revPBE run on orthorhombic InAl3Sb2As2 (Cmm2) finished: average electron effective mass = 0.07 m0
r2SCAN+rVV10 run on monoclinic ZrHfS4 (C2/m), two-dimensional structure, 3 layers finished: calculated electronic band gap = 1.45 eV
revTPSS run on orthorhombic AlTaB4 (Pmmm), neutral B vacancy (site 2 of 2), 24-atom cell finished: DOS within ~0.4 eV of EF = 0.179 states/eV per atom
revPBE run on Ge6As5P, sheet finished: formation enthalpy = -0.05 eV atom⁻¹
r2SCAN run on monoclinic Ga2InSc3N6 (Cm), neutral Sc vacancy (site 2 of 3), 24-atom cell, from the pure elements finished: defect formation enthalpy ΔHf = 9.12 eV
SevenNet-0 (machine-learned potential) run on tetragonal MnCaSi (P4/nmm), (100)-oriented surface, 7.9 Å film finished: specific surface energy = 0.92 J m-2
HSE06@PBE run on stishovite (silica), (101)-oriented surface, 9.0 Å film finished: calculated minimum vertical band gap = 5.765 eV; vs lab value: bulk SiO2 (P42/mnm): optical gap = 8.75 eV (single crystal, 290 K, optical absorption threshold)
PBEsol run on Si2CGe (P3m1), neutral Ge vacancy (site 2 of 2), 32-atom cell, from the pure elements (remark: doubtful) finished: defect formation enthalpy ΔHf = -1.71 eV
PBEsol run on tetragonal AgRbF3 (I4/mcm), Ba dopant on a Rb site, 1 in 6 finished: substitution energy E_sub = -3.72 eV
r2SCAN run on rhombohedral AlAg4 (R-3m) finished: a-axis length = 2.910 Å, lattice constant c = 34.60 Å, density = 8.999 g/cm^3, average nearest-neighbor distance = 2.822 Å, smallest interatomic separation = 2.763 Å
HSE06@PBE run on trigonal WSeTe (P-3m1), two-dimensional structure, 2 layers finished: valence band maximum below the vacuum level = 4.32 eV
HSE06@PBE run on orthorhombic GeSiO4 (Cmmm) finished: calculated minimum vertical band gap = 5.126 eV
MACE-MPA-0+D3(BJ) (machine-learned potential) run on monoclinic PbGeAs2 (Cm), two-dimensional structure, 1 layer finished: energy of cleavage = 0.65 J m-2
PBEsol run on α-mercury sulfide, Sb dopant on a S site, 1 in 12 (remark: doubtful) finished: substitution energy E_sub = 1.24 eV
PBE run on tetragonal WGeSi (I4mm), (110)-oriented surface, 11.6 Å film finished: specific surface energy = 1.96 J m-2
PBEsol run on AuCd-type IrMo, (001)-oriented surface, 19.2 Å film finished: DOS within ~0.2 eV of EF = 0.786 states/eV per atom
PBE run on orthorhombic MoTiSi4 (F222) finished: DOS within ~0.2 eV of EF = 0.362 states/eV per atom
HSE06@PBE run on W3MoSe8, two-dimensional structure finished: electron affinity = 3.20 eV
PET-MAD-S 1.6 (machine-learned potential) run on ScGaN2 (Pmc21) finished: formation enthalpy = -1.27 eV atom⁻¹
PW91 run on InGa2AlAs4 (P-4m2), Ti substituting for In, 1 in 4 finished: total spin moment per cell = 1 μB, largest atomic spin magnetic moment = 0.956 μB
HSE06@PBE run on tetragonal GaInTe5 (I-4), (100)-oriented surface, 15.9 Å film finished: valence band maximum below the vacuum level = 5.77 eV
r2SCAN+rVV10 run on Sb4SSe2Te3, Bi dopant on a Se site (6-fold site) in a sheet, 1 in 4 (remark: doubtful) finished: total spin moment per cell = 1 μB, largest atomic spin magnetic moment = 0.168 μB
r2SCAN run on monoclinic Al9NbTi2 (C2/m), Ga dopant on an Al site (site 1 of 4), 1 in 18 finished: DOS within ~0.4 eV of EF = 0.332 states/eV per atom
PBE run on stumpflite (PtSb), Au dopant on a Pt site, 1 in 16 finished: substitution energy E_sub = 0.79 eV